Within DFT (r2SCAN), rutile titanium dioxide is found to have an energy of formation of -3.3 eV/atom. When it is measured, the formation enthalpy is -943.9 kJ/mol (298 K, CODATA review of thermochemical data). Within MS2, ordered In₀.₅Ga₀.₅Sb (No. 31) (remark: doubtful: it includes the strain energy of another functional's geometry) is found to have an energy of formation of -0.1 eV/atom. Within PBE+D3(BJ), ordered AgBr₀.₂₅Cl₀.₂₅I₀.₅ (No. 107) is found to have a volume of 27 Å³/atom. GaIn₂PAs₂ (No. 44) was studied in DFT (PBE) (remark: doubtful), where its shear modulus (Hill average) equals 30.85 GPa, its Young's modulus (Hill average) equals 78.05 GPa, its Poisson's ratio (Hill average) equals 0.265, its Vickers hardness (empirical estimate) equals 4.658 GPa, its longitudinal speed of sound in a polycrystal equals 4.385 km/s and its transverse speed of sound in a polycrystal equals 2.479 km/s. Within DFT (PBE), a neutral silicon antisite on the titanium site (site 2 of 3) in Ti₃NbSi₄ (No. 47) (32-atom supercell, elemental reference states) is found to have a defect formation energy of 1.3 eV. Within PW91, Sn₂PdAu (No. 164) is found to have a density of states within about 0.2 eV of the Fermi level of 0.367 states/eV per atom and a mean Fermi velocity of 9.241 10⁵ m/s. Within RPBE, WN (tungsten mononitride) (No. 186) is found to have a density of states within about 0.4 eV of the Fermi level of 0.658 states/eV per atom. Within WC, a (001)-oriented film of NbWSi₄ (thickness ~12 Å, Al replacing the outermost Si atoms) is found to have a work function of 3.1 eV. Within DFT (r2SCAN), ordered NaMgSb₀.₇₅P₀.₂₅ (No. 8) is found to have a density of 2.668 g/cm³, a mean distance to the nearest neighbour of 2.804 Å, a lattice constant a of 21.07 Å, a lattice constant b of 4.642 Å, a lattice constant c of 8.037 Å and a β of the conventional cell of 112.0 °. VTiO₄ (No. 11) was studied in PBEsol0, where its net moment equals 0.2 μB/atom. Se substituting for S in sulvanite-type Cu3TaS4 (P-43m) (1 in 16) was studied in DFT (PBE), where its lattice constant a equals 5.577 Å, its mean distance from the doped site to its 4 nearest neighbours equals 2.487 Å and its change in volume per atom equals 0.560 %. The (0001) surface of hcp silver (t_film = 7.1 Å) was studied in SCC-DFTB (tight binding), where its surface energy equals 1.1 J/m2. Experimentally, Ag (Fm-3m) has a mean surface energy of 1.14 J/m². Lithium on the cadmium site in Zn₂CdS₂Se (No. 156) (1/4 substitution) was studied in DFT (r2SCAN), where its theoretical widest gap near the Fermi level equals 1.672 eV and its theoretical gap between filled and empty levels equals 0.000 eV. An ultrathin sheet of BiSbSeTe₂ (No. 160) (1 ML) was studied in hybrid DFT (HSE06) (remark: doubtful), where its ionization energy equals 5.8 eV. Hf₃Sn₂GeSi₂O₁₆ (No. 25) was studied in DFT (PBE), where its mean electron mass equals 0.34 m_e. Within AM05, a neutral silicon antisite on the germanium site in GeSi₅ (No. 119) (Si-rich environment, 30 atoms per supercell) (remark: doubtful: it includes the strain energy of another functional's geometry) is found to have a defect formation energy of 0.0 eV. The (1 0 0) surface of VTiSi₂ (No. 71) (t_film = 3.4 Å) was studied in RPBE (remark: doubtful: it includes the strain energy of another functional's geometry), where its surface energy equals 1.6 J/m2. Within DFT (LDA), nitrogen on the oxygen site (site 2 of 3) in ordered Hf₀.₂₅Ti₀.₇₅O₂ (No. 21) (1/24 substitution) (remark: doubtful: it includes the strain energy of another functional's geometry) is found to have a substitution energy of 5.0 eV. Within hybrid DFT (HSE06), the (001) surface of rutile HfO2 (P42/mnm) (4.8 Å film) is found to have an electron affinity of 1.9 eV. As measured, HfO2 (phase not stated) has an electron affinity of 2.7 eV. The (0 1 0) surface of GeSi₂N₄ (No. 11) (t_film = 6.0 Å) was studied in HSE06@PBE, where its ionization energy equals 7.1 eV. MoTiZrSi₆ (No. 3) was studied in DFT (PBEsol), where its density of states within about 0.4 eV of the Fermi level equals 0.300 states/eV per atom. A neutral silicon monovacancy in orthorhombic tridymite (silica) (No. 20) (Si-rich environment, 36 atoms per supercell) was studied in PET-OMat-S+D3(BJ) (machine-learned potential), where its defect formation energy equals 14.1 eV. Within DFT (PBE), an ultrathin sheet of SnTiS₄ (No. 12) (3L) (remark: doubtful) is found to have a density of states within about 0.2 eV of the Fermi level of 0.169 states/eV per atom. Within rev-vdW-DF2, Pb2TeSe (P4/mmm) is found to have a shear modulus (Hill average) of 26.09 GPa, a Young's modulus (Hill average) of 65.66 GPa, an energy of mixing from PbSe and PbTe in the Fm-3m structure of 32.42 meV/atom and a Poisson's ratio (Hill average) of 0.258.